DFT results

We ran LDA on Mo₂Ta in Fd-3m, #227 and found that its K0 is 260 GPa.

We ran MACE-MPA-0 (machine-learned potential) on Cd₂MnN₄P in Fmm2, #42 and found that its K0 is 153 GPa.

When CoAu3 in Pm-3m (on the lattice of CoPt3) is calculated with EAM (force field), the K0 is 279 GPa.

We ran GGA-PBEsol on Sc6O6SeS2 in P-31m and found that its K0 is 144 GPa.

We ran SevenNet-0 (machine-learned potential) on AuBa₄Co₂Zn in P-6m2, #187 and found that its K0 is 10 GPa.

When CoIrTa in P6₃/mmc, #194 is calculated with GGA-PBEsol, the K0 is 303 GPa.

When OSn in Pca2₁, #29 is calculated with rev-vdW-DF2, the K0 is 16 GPa. Measurements on OSn (P4/nmm) find a bulk modulus of 35 GPa (powder, energy-dispersive X-ray diffraction under pressure).

We ran GGA-PBEsol on FeGe₄NiY₂ in Amm2, #38 and found that its K0 is 113 GPa.

We ran GGA-PBEsol on Sr2Ag2PtO2Se2 in I4/mmm and found that its K0 is 80 GPa.

When Cu₂MgSiTe₄ in I-42m, #121 is calculated with PET-OMat-S+D3(BJ) (machine-learned potential), the K0 is 54 GPa.

When AlAsB₃P₃ in Pmm2, #25 is calculated with PET-OMat-S (machine-learned potential), the K0 is 120 GPa.

We ran BEEF-vdW on AgRh₇ in Fm-3m, #225 and found that its K0 is 206 GPa.

We ran r²SCAN on Ba5Mg6 in P-6m2 and found that its K0 is 17 GPa.

We ran GGA-PBEsol on H₃HgK in Pm-3m, #221 and found that its K0 is 48 GPa.

We ran PET-OMAD-S (machine-learned potential) on CGaNb₂ in R3m, #160 and found that its K0 is 171 GPa.

When CuFe₂Si in Fm-3m, #225 is calculated with MACE-MPA-0 (machine-learned potential), the K0 is 186 GPa.

We ran GGA-PBEsol on Ta3Al in P4/mmm (on the lattice of V3Al) and found that its K0 is 422 GPa.

When HfO₈Si₂Sn in I-4m2, #119 is calculated with GGA-PBEsol, the K0 is 217 GPa.

When Ag₄AlCu₃ in I4/mmm, #139 (constrained to the Pt₄Cu₃Al lattice) is calculated with r²SCAN, the K0 is 186 GPa.

When Al₄Ni₂PtRu in Amm2, #38 is calculated with MACE-MPA-0 (machine-learned potential), the K0 is 183 GPa.

When IO₆SrTl in P312, #149 is calculated with GGA-PBEsol, the K0 is 82 GPa.

We ran SevenNet-0 (machine-learned potential) on AlCo₇ in Fm-3m, #225 and found that its K0 is 111 GPa.

When Co₂CuPd₅ in I4/mmm, #139 is calculated with MACE-MPA-0 (machine-learned potential), the K0 is 154 GPa.

When AlCo₂Ti in P4/mmm, #123 is calculated with MACE-MPA-0 (machine-learned potential), the K0 is 175 GPa.